Simulation summary

* rock-salt BaO: optPBE-vdW polycrystalline Poisson's ratio ν (Hill average) 0.280, isotropic aggregate V_P 4.521 km/s, polycrystalline transverse sound velocity 2.499 km/s, θ_D from the mean sound velocity 297.4 K; vs experiment: Poisson's ratio = 0.297 (isotropic average of measured elastic constants), longitudinal speed of sound = 4.489 km/s (rock salt, 280 K, adiabatic, Hill average of single-crystal constants, ultrasonic pulse), transverse speed of sound = 2.43 km/s (rock salt, polycrystal), Debye temperature = 291 K (NaCl type, from elastic constants)
* Cs₂RbInF₆ in No. 225: DFT (PBEsol) polycrystalline Poisson's ratio ν (Hill average) 0.352, isotropic aggregate V_P 3.219 km/s, polycrystalline transverse sound velocity 1.536 km/s, θ_D from the mean sound velocity 186.5 K
* Ni₃AuO in No. 221: SOGGA polycrystalline Poisson's ratio ν (Hill average) 0.377, isotropic aggregate V_P 5.005 km/s, polycrystalline transverse sound velocity 2.223 km/s, θ_D from the mean sound velocity 336.2 K
* Sc4SnTe3 in Pm-3m: r2SCAN meta-GGA polycrystalline Poisson's ratio ν (Hill average) 0.259, isotropic aggregate V_P 4.650 km/s, polycrystalline transverse sound velocity 2.654 km/s, θ_D from the mean sound velocity 298.1 K